| compound | space group | system | expt. | method | remark | result |
|---|---|---|---|---|---|---|
| CuPt-ordered GaAlAs2(11-20) | - | 8.1 Å film | - | DFT (r2SCAN) | - | electron affinity χ 4.04 eV |
| CdZnTe2(110) | I-42d | 8.9 Å film | - | PW91 | doubtful: it includes the strain energy of another functional's geometry | surface energy σ 0.21 J m⁻² |
| MgZnF4(100) | P-421m | 4.7 Å film | - | SevenNet-0 (machine-learned potential) | - | surface energy σ 0.55 J m⁻² |
| rock-salt lead telluride(110) | Fm-3m | 11.5 Å film | - | PET-OMat-S (machine-learned potential) | - | surface energy σ 0.34 J m⁻² |
| hafnium titanate(010) | P21/m | 5.5 Å film | - | DFT-PBE | doubtful: the cell's symmetry or starting geometry may have kept it from a lower structure | ionization potential 7.31 eV |
| palladium(II) bromide | R-3m | - | - | DFT (r2SCAN) | - | D(E) averaged from about 0.2 eV below to about 0.2 eV above EF 1.696 states/eV per atom; avg. Fermi velocity vF 2.246 10⁵ m/s |
| gallium phosphide(110) | - | 11.5 Å film | surface energy = 1.9 J/m² (zinc-blende, (110) face) | DFT (LDA) | - | surface energy σ 1.01 J m⁻² |
| CuYOS(11-20) | R3m | 11.4 Å film | - | DFT-PBEsol | - | calculated energy gap 1.52 eV |
| fluorite-type strontium chloride | - | neutral H interstitial, 24-atom cell | - | PBE+D3 | - | net spin magnetic moment per cell 1 Bohr magnetons; maximum local spin moment 0.735 Bohr magnetons |
| W3MoS8 | P-6m2 | neutral Mo interstitial, 48-atom cell, from the pure elements | - | optB88-vdW | doubtful: it includes the strain energy of another functional's geometry | formation enthalpy 3.39 eV |
| PbSi5(11-20) | P3m1 | 4.0 Å film | - | DFT (LDA) | - | workfunction 4.49 eV |
| CaCdPb(10-10) | P-62m | 20.0 Å film | - | DFT-PBE | doubtful: it includes the strain energy of another functional's geometry | surface energy σ 0.73 J m⁻² |
| Mo2Co2NiSi4 | P3m1 | - | - | PET-OMat-S (machine-learned potential) | - | Voigt–Reuss–Hill shear modulus 41.97 GPa; aggregate Young's modulus Y (VRH) 116.7 GPa; stiffness matrix element C11 230.6 GPa; stiffness matrix element C12 148.9 GPa; stiffness matrix element C13 136.7 GPa; stiffness matrix element C33 285.1 GPa |
| In3Ga3Se2STe3 | - | two-dimensional (2D) nanosheet | - | DFT-PBE | doubtful: it includes the strain energy of another functional's geometry | mixing energy relative to isostructural InGaSeTe and InGaSTe sheets -1.815 meV atom⁻¹ |
| Sb4Se3Te3 | - | Cl on the Te site (site 3 of 3) in a sheet, 1 in 6 | - | TPSS | doubtful: it includes the strain energy of another functional's geometry | substitution energy -0.12 eV |
| CoPtNi | P3m1 | neutral Co antisite on the Ni site, 27-atom cell, from the pure elements | - | DFT-PBE | - | formation enthalpy -0.04 eV |
| Bi8O8Te3Se | C2/m | - | - | r2SCAN+D4 | - | heat of formation -1.02 eV per atom |
| V2CO(11-20) | R-3m | 8.7 Å film | - | DFT (LDA) | - | workfunction 4.28 eV |
| In2Ga3As5 | C2 | (100) surface, 9.2 Å film | - | MACE-MPA-0 (machine-learned potential) | - | surface energy σ 0.69 J m⁻² |
| CaH2O2 | P-3m1 | two-dimensional (2D) nanosheet, 3 layers | - | r2SCAN+D3(BJ) | - | ionization potential 5.09 eV |
| Mg2ZrTiS6 | R3 | neutral Mg vacancy (site 2 of 2), 40-atom cell, from the pure elements | - | DFT (r2SCAN) | - | formation enthalpy 5.47 eV |
| C54 titanium disilicide | Fddd | - | a = 4.8, b = 8.268, c = 8.552 Å (diffraction, on the paper's own axes), density = 4.043 g/cm³ | DFT-PBE | - | cell length a 4.806 Å; unit-cell parameter b 8.268 Å; cell length c 8.557 Å; mass per unit volume 4.065 g/cm3; mean distance to the closest neighbouring atom 2.541 Å; closest atom–atom distance 2.533 Å |
| β-lead(II) oxide | - | two-dimensional (2D) nanosheet, 1 layer | - | r2SCAN+rVV10 | - | ionization potential 5.07 eV |
| BeZn3S3Se(11-20) | P3m1 | 3.7 Å film | - | HSE03 | - | calculated energy gap 4.28 eV |
| In3Ga2Al3N8 | P3m1 | Cd substituting for Ga (site 2 of 2), 1 in 6 | - | DFT (r2SCAN) | - | cell length a 3.298 Å; cell length c 21.61 Å; average distance from the impurity site to the 4 nearest atoms 2.222 Å; volume change per atom 1.343 % |
| TiNiGeSi | Pmn21 | (100) surface, 5.8 Å film | - | RPBE | - | workfunction 4.33 eV |
| TaNbCN | R3m | Zr on the Nb site, 1 in 7 | - | DFT-PBE | - | cell length a 3.160 Å; cell length c 15.56 Å; average distance from the impurity site to the 6 nearest atoms 2.278 Å; volume change per atom 0.750 % |
| TiMoAl6 | C2/m | - | - | DFT-PBE | - | atomic volume 15.5 Å³/atom |
| ZrNb2CN2 | C2/m | - | - | DFT (r2SCAN) | - | D(E) averaged from about 0.4 eV below to about 0.4 eV above EF 0.347 states/eV per atom |
| KNa5S6 | Amm2 | neutral Na antisite on the S site (site 1 of 2), 36-atom cell, from the pure elements | - | DFT (LDA) | doubtful | formation enthalpy 0.21 eV |
| LuTlSe2 | R-3m | neutral Cu interstitial, 28-atom cell, from the pure elements | - | DFT (r2SCAN) | - | formation enthalpy 2.09 eV |
| ScInN2 | P3m1 | neutral native N interstitial, 36-atom cell, from the pure elements | - | DFT-PBEsol | - | formation enthalpy 2.23 eV |